Computed values

SnGe6C in P3m1, no. 156 (+0.75% [0001] uniaxial strain) was studied in MACE-MPA-0 (machine-learned potential), where its lowest optical phonon at the zone centre (negative if imaginary) equals 37.90 cm⁻¹.
Within HSE, CsCoS2 in Immm (-3.6% uniaxial strain along [001]) is found to have a magnetic moment of 1.00 μB per atom.
AgFr2AsCl6 in Fm-3m, no. 225 ((001) biaxial strain, ε = +2.4%) was studied in HSE, where its calculated smallest direct gap equals 3.261 eV.
Ga3InN3As in Cm, no. 8 was studied in r2SCAN+SOC, where its density of states within about 0.2 eV of the Fermi level equals 0.049 states/eV per atom.
Within GGA-PBEsol, NiIr2Ta in P4/mmm, no. 123 is found to have a volume of 13.9 Å³ per atom.
Within PET-MAD-S 1.6 (machine-learned potential), cubic BaF2 in Fm-3m, no. 225 is found to have a formation energy of -4.23 eV per atom. In the lab, it shows a formation enthalpy of -1207.1 kJ/mol (298 K).
Within GW (G₀W₀@r2SCAN), Cd3SeTe2 in P6_3mc, no. 186 is found to have a calculated smallest direct gap of 1.274 eV.
InAgCl4 in I-4, no. 82 was studied in AK13, where its calculated band gap equals 3.85 eV.
TiS in P63/mmc (-0.8% biaxial strain in the (10-10) plane) was studied in r2SCAN+rVV10, where its mean Fermi velocity equals 2.815 10⁵ m/s, its energy relative to the unstrained cell equals 1.611 meV/atom and its mean in-plane stress, positive in tension equals -2.146 GPa.
WCaSe4 in I4_1/a, no. 88 was studied in HLE17, where its hole mass (harmonic mean over directions) equals 1.238 m_e.
Within MS-PBEl, Ti2WVSi4 in Pmm2, no. 25 (remark: doubtful: it includes the strain energy of another functional's geometry) is found to have a formation energy of -0.30 eV per atom.
Within PET-OMat-S+D3(BJ) (machine-learned potential), Sb3InSe2S2Te2 in Cm, no. 8 is found to have a formation energy of -0.31 eV per atom.
NaAg2ScCl6 in R3 was studied in r2SCAN+SOC (remark: doubtful), where its hole mass (harmonic mean over directions) equals 3.466 m_e.
Within HSE, W2TiN3 in P6_3mc, no. 186 (remark: doubtful: it includes the strain energy of another functional's geometry) is found to have a formation energy of -0.46 eV per atom.
Within PET-OMAD-S (machine-learned potential), Rb2YScSe4 in P2/m (+2.4% uniaxial strain along [001], other dimensions held) is found to have an energy relative to the unstrained cell of 3.537 meV/atom and a uniaxial stress, positive in tension of 1.640 GPa.
Within r2SCAN+SOC, BaMgAu2Al2 in P-3m1 is found to have a formation energy of -0.65 eV per atom.
Within HSE, GaSnRbF6 in P1, no. 1 (fixed RbSnAlF6 cell) is found to have a calculated band gap of 5.70 eV.
L10 CuPd in P4/mmm, no. 123 was studied in GGA-PBEsol, where its formation energy equals -0.11 eV per atom. When CuPd (Pm-3m) is measured, the formation enthalpy is -25.3 kJ/mol.
Within r²SCAN, AuCu in P-3m1, no. 164 (fixed PtAu cell) is found to have a density of states within about 0.2 eV of the Fermi level of 0.289 states/eV per atom, a mean Fermi velocity of 11.27 10⁵ m/s, a Drude plasma energy (mean over directions) of 7.854 eV, a Drude plasma energy (in the basal plane) of 8.857 eV, a Drude plasma energy (along c) of 5.309 eV and a resistivity times mean free path, ρλ (mean over directions) of 9.238 10⁻¹⁶ Ω m².
WMoGe4 in Cmmm, no. 65 (3 GPa) was studied in SCAN+rVV10, where its density of states within about 0.2 eV of the Fermi level equals 0.153 states/eV per atom.
Sc4Si3Ge in Cm, no. 8 was studied in r²SCAN, where its formation energy equals -0.89 eV per atom.
Ta2NbPd6Al3 in Cmmm was studied in GGA-PBEsol, where its calculated band gap equals 0.00 eV.
Within GGA-PBEsol, HfSc2Zn in P4/mmm, no. 123 is found to have a volume of 20.1 Å³ per atom.
AgW4 in I4/m, no. 87 was studied in r²SCAN, where its resistivity from phonons at 300 K (in the basal plane) equals 44.49 μΩ cm, its resistivity from phonons at 300 K (along c) equals 29.05 μΩ cm, its electron-phonon coupling constant λ equals 0.749 and its electrons' mean free path at 300 K equals 3.321 nm.
Within WC, NiIr in Pm-3m, no. 221 is found to have a density of states within about 0.2 eV of the Fermi level of 1.162 states/eV per atom and a mean Fermi velocity of 4.031 10⁵ m/s.
Zn5Cd2MgTe8 in P3m1, no. 156 was studied in GGA-PBEsol, where its bulk modulus equals 45 GPa.
Within vdW-DF3-opt1, Ag5La in P6/mmm, no. 191 is found to have a volume of 20.7 Å³ per atom.
Within r2SCAN+D3(BJ)-ATM, RaLi2GeSe4 in I-42m, no. 121 ((001) biaxial strain, ε = +1.6%) is found to have a volume of 26.9 Å³ per atom.
SrGeS2 in R-3m, no. 166 was studied in LDA (VWN), where its electron effective mass equals 0.27 electron masses.
Within LDA (VWN), antiperovskite MgCo3C in Pm-3m, no. 221 is found to have a calculated band gap of 0.00 eV.
Pd2Cu3In in P-62m was studied in AM05, where its density of states within about 0.2 eV of the Fermi level equals 0.360 states/eV per atom.
SnInAuPt3 in P3m1, no. 156 was studied in GGA-PBEsol (remark: without LO-TO splitting), where its highest zone-center phonon equals 185 cm⁻¹.